At the PBEsol level, Li2AgCl3 (Immm) (+1.6% biaxial strain in the (100) plane) shows a frequency of the lowest Γ-point optical mode (negative values denote imaginary frequencies) of 45.62 cm-1, an average high-frequency dielectric constant of 3.711 and a polarization-averaged long-wavelength refractive index of 1.926.
According to PET-OMat-S (machine-learned potential), Na3AsSe4 (P-421c) has a frequency of the lowest Γ-point optical mode (negative values denote imaginary frequencies) of 21.78 cm-1.
According to MACE-MPA-0 (machine-learned potential), ordered Sn0.4Ge0.6S (C2/m) has a frequency of the lowest Γ-point optical mode (negative values denote imaginary frequencies) of -66.45 cm-1.
At the MACE-MPA-0 (machine-learned potential) level, HgZrN2 (R-3m) shows a frequency of the lowest Γ-point optical mode (negative values denote imaginary frequencies) of -57.92 cm-1.
At the PBEsol level, half-Heusler HfPtGe shows a frequency of the lowest Γ-point optical mode (negative values denote imaginary frequencies) of 173.2 cm-1 and a birefringence n∥ − n⊥ relative to the optic axis of 0.000.
At the GFN1-xTB (tight binding) level, a sheet of PtSe2 (+1% biaxial strain in its plane) shows a frequency of the lowest Γ-point optical mode (negative values denote imaginary frequencies) of 145.5 cm-1.
At the PBE level, ordered Hf0.5Zr0.5O2 (P21/m) shows a frequency of the lowest Γ-point optical mode (negative values denote imaginary frequencies) of 43.93 cm-1, an average high-frequency dielectric constant of 5.256 and a polarization-averaged long-wavelength refractive index of 2.293.
According to r²SCAN, SrTiO3 (Amm2) has a frequency of the lowest Γ-point optical mode (negative values denote imaginary frequencies) of -33.33 cm-1, an average high-frequency dielectric constant of 5.504 and a polarization-averaged long-wavelength refractive index of 2.346. When SrTiO3 (cubic perovskite, Pm-3m) is measured, the electronic permittivity is 5.1 (single crystal, ellipsometry). When SrTiO3 (phase not stated) is measured, the refractive index is 2.38 (4.2 to 300 K).
At the PET-OMAD-S (machine-learned potential) level, rock-salt ZrN (Fm-3m) (+0.8% biaxial strain in the (001) plane) shows a frequency of the lowest Γ-point optical mode (negative values denote imaginary frequencies) of 476.1 cm-1.
According to LDA, ZrVSi2 (Pmn21) (remark: doubtful: differences from other cells or methods may come from unequal k-meshes, smearings or other settings) has a frequency of the lowest Γ-point optical mode (negative values denote imaginary frequencies) of 165.5 cm-1.
At the PBEsol level, ZnHgSeTe (P3m1) shows a frequency of the lowest Γ-point optical mode (negative values denote imaginary frequencies) of 30.84 cm-1.
According to GFN1-xTB (tight binding), Ge5Si (P3m1) (at 1 GPa) has a frequency of the lowest Γ-point optical mode (negative values denote imaginary frequencies) of 47.31 cm-1.
According to Tersoff (force field), GeSi3 (R3m) (+0.75% biaxial strain in the (0001) plane) has a frequency of the lowest Γ-point optical mode (negative values denote imaginary frequencies) of 142.4 cm-1.
At the r²SCAN level, ordered Sc0.5Al0.5N (P3m1) (at 20 GPa) shows a frequency of the lowest Γ-point optical mode (negative values denote imaginary frequencies) of 154.4 cm-1, an average high-frequency dielectric constant of 5.592, a polarization-averaged long-wavelength refractive index of 2.365 and a birefringence n∥ − n⊥ relative to the optic axis of 0.098.
According to MACE-MPA-0 (machine-learned potential), Ru2CoPtSi8 (P4mm) has a frequency of the lowest Γ-point optical mode (negative values denote imaginary frequencies) of 67.62 cm-1.
According to PBEsol, Zn2SeTe (R3m) has a frequency of the lowest Γ-point optical mode (negative values denote imaginary frequencies) of 45.75 cm-1.
At the rVV10 level, ReSeTe (P-3m1) shows a frequency of the lowest Γ-point optical mode (negative values denote imaginary frequencies) of 20.68 cm-1.
At the PBE level, SiO2 (Cc) shows a frequency of the lowest Γ-point optical mode (negative values denote imaginary frequencies) of 44.36 cm-1 and an average high-frequency dielectric constant of 2.185. In the lab, SiO2 (amorphous) shows an electronic permittivity of 2.13.
According to PBE, rhombohedral lanthanum gallate (+2.4% biaxial strain in the (0001) plane) has a frequency of the lowest Γ-point optical mode (negative values denote imaginary frequencies) of 54.61 cm-1.
At the r²SCAN+D4 level, ordered Mg0.5Hg0.5O (P3m1) shows a frequency of the lowest Γ-point optical mode (negative values denote imaginary frequencies) of 34.60 cm-1.
According to PBE+D3(BJ), Ga2TeSe (R3m) has a frequency of the lowest Γ-point optical mode (negative values denote imaginary frequencies) of 49.25 cm-1.
At the LDA level, a sheet of FeSe (+2% uniaxial strain along a shortest lattice vector, other dimensions held) (remark: doubtful) shows a frequency of the lowest Γ-point optical mode (negative values denote imaginary frequencies) of 139.7 cm-1.
At the EAM (force field) level, TiTaCo6 (P4/mmm) shows a frequency of the lowest Γ-point optical mode (negative values denote imaginary frequencies) of 122.0 cm-1.
According to PBEsol, PbSrTi2O6 (P4mm) has a frequency of the lowest Γ-point optical mode (negative values denote imaginary frequencies) of -68.95 cm-1.